First-principles data

- α-UO3 in P-3m1: N12-SX calculated energy band gap 3.65 eV [observed: UO3 (P-3m1): band gap = 2.26 eV (film, UV-vis spectroscopy)]